Calculated properties

formula & symmetry & case & experiment & theory & remark & result \\
\hline
Ag4Al3 & I4mm & Sn replacing Al (Sn_Al) (site 3 of 3), 1/15 substitution & - & MACE-MPA-0 (machine-learned potential) & - & substitution energy 0.58 eV \\
Sc3SnCN & P-3m1 & O replacing N (O_N), 1/6 substitution & - & WC & - & density of states within about 0.4 eV of the Fermi level 0.350 states/eV per atom \\
Co2AuS4 & I4_1/amd & Mn replacing Co (Mn_Co), 1/8 substitution & - & PBEsol & - & lattice constant a 6.784 Å; lattice constant c 9.591 Å; mean distance from the doped site to its 6 nearest neighbours 2.294 Å; change in volume per atom 1.064 % \\
Hf4AgPd3Cu4 & I4mm & - & - & PBEsol & - & formation energy -0.43 eV per atom \\
K2SbBr5 & C2 & (100) surface, 11.8 Å film & - & LDA & - & ionization energy 6.30 eV \\
Si8C2Sn5Ge & Amm2 & - & - & HSE06 & doubtful: it includes the strain energy of another functional's geometry & formation energy 0.41 eV per atom \\
Pt2InGa3 & Pn-3m & - & - & PBEsol & doubtful & density of states within about 0.4 eV of the Fermi level 0.356 states/eV per atom \\
Mn2CoO6 & P-31m & free-standing 2D crystal, 2 monolayers & - & r²SCAN & - & largest spin moment on one atom 2.892 μB \\
Sr2MnAsO6 & I4/m & - & - & PBEsol & - & lattice constant a 5.387 Å; lattice constant c 7.733 Å \\
β-AgAlO2 & - & Li replacing Ag (Li_Ag), 1/8 substitution & - & r²SCAN & - & lattice constant a 5.415 Å; lattice constant b 6.923 Å; lattice constant c 5.332 Å; mean distance from the doped site to its 4 nearest neighbours 2.177 Å; change in volume per atom -1.889 % \\
Fe2CoGa & P4/mmm & - & - & HSE06 & - & largest spin moment on one atom 3.085 μB \\
In4Ga3AlSb8 & Pm & neutral Sb vacancy (V_Sb) (site 2 of 8), 32-atom supercell, referenced to the pure elements & - & HSE06 & doubtful: it includes the strain energy of another functional's geometry & formation energy 2.66 eV \\
Sr3Au2Pb4 & C2/m & - & - & SOGGA & - & volume 29.2 Å³ per atom \\
ZrCrNi4 & F-43m & Ta replacing Zr (Ta_Zr), 1/4 substitution & - & PBEsol & not the ground state & density of states within about 0.4 eV of the Fermi level 1.042 states/eV per atom; spin polarisation near the Fermi level 8.73 %; net spin moment of the cell 17.64 μB; largest spin moment on one atom 3.146 μB \\
SrW2O6 & C2/m & (010) surface, 17.6 Å film & - & HSE06 & - & computed band gap 2.60 eV \\
Mg2GaSbN4 & Pmn2_1 & Hg replacing Ga (Hg_Ga), 1/4 substitution & - & PET-OMat-S (machine-learned potential) & - & substitution energy 4.03 eV \\
BaMg2AuZn & I4mm & - & - & r2SCAN-L & - & density of states within about 0.4 eV of the Fermi level 0.652 states/eV per atom \\
Bi$_{2}$Ge$_{3}$O$_{9}$ & #176 & Ir incorporated on the Bi sublattice, 1 out of 4 & - & MACE-MPA-0 (machine-learned potential) & - & substitution energy 4.68 eV \\
AlGa3S6 & Cm & - & - & SevenNet-0 (machine-learned potential) & - & bulk modulus 27 GPa \\
Fe2Pt5Ni7 & P4/mmm & Zn replacing Ni (Zn_Ni) (site 3 of 4), 14.3% Zn-doped & - & TM & - & density of states within about 0.4 eV of the Fermi level 0.986 states/eV per atom; spin polarisation near the Fermi level -44.95 %; net spin moment of the cell 11.1 μB; largest spin moment on one atom 2.863 μB \\
Rb2OsO2F4 & C2/m & S replacing O (S_O), 1/8 substitution & - & r2SCAN+D3(BJ)-ATM & - & computed widest gap near the Fermi level 1.090 eV; computed gap between filled and empty levels 1.090 eV \\
Ir2CoGa4 & R-3m & neutral Ir antisite on the Ga site (Ir_Ga) (11-fold site), 28-atom supercell, referenced to the pure elements & - & r²SCAN & - & formation energy 1.47 eV \\
TlFeSe2(1 0 0) slab & C2/m & 10.3 Å slab & bulk TlFeSe2 (C2/m): band gap 0.68 eV (electrical conductivity vs temperature) & N12 & not the ground state; doubtful & computed band gap 0.00 eV \\
Zr4FeCu3 & P4/mmm & - & - & PBEsol & - & elastic constant C13 122.5 GPa; elastic constant C33 165.9 GPa; elastic constant C44 36.58 GPa; largest spin moment on one atom 0.860 μB; Poisson's ratio (Hill average) 0.394; longitudinal speed of sound in a polycrystal 4.789 km/s \\
HfZrCN(11-20) slab & P3m1 & 8.0 Å slab & - & HSE06 & - & work function 3.39 eV \\
Zr3CoNi2Al3(10-10) slab & P-62m & 5.9 Å slab & - & HSE06 & - & work function 3.47 eV \\
RuTlOCl4 & - & neutral Tl vacancy (V_Tl) in a sheet, 28-atom supercell, referenced to the pure elements & - & PBEsol & - & formation energy 2.12 eV \\
CrSbSe3 & Pnma & Zn replacing Cr (Zn_Cr), 1/8 substitution & undoped CrSbSe3 (Pnma): band gap 0.7 eV (polycrystal, resistivity against temperature) & LDA & - & computed widest gap near the Fermi level 0.476 eV; computed gap between filled and empty levels 0.000 eV \\
Cs2Te3(1 1 0) slab & Cmc2_1 & 20.6 Å slab & - & PET-OMat-S (machine-learned potential) & - & surface energy 0.09 J/m² \\
β-MnO2 & P4_2/mnm & Cr replacing Mn (Cr_Mn), 1/8 substitution & - & WC & - & density of states within about 0.4 eV of the Fermi level 0.281 states/eV per atom; spin polarisation near the Fermi level -19.32 %; net spin moment of the cell 1.208 μB; largest spin moment on one atom 2.484 μB \\
Ca3Cu2Ga9 & C2/m & neutral Ga vacancy (6-fold site), 28-atom cell, from the pure elements & - & PBEsol & - & formation energy 1.23 eV \\
Ni6In2SnSb & P2 & Al replacing In (Al_In) (site 2 of 2), 1/6 substitution & - & HSE06 & - & substitution energy -0.32 eV \\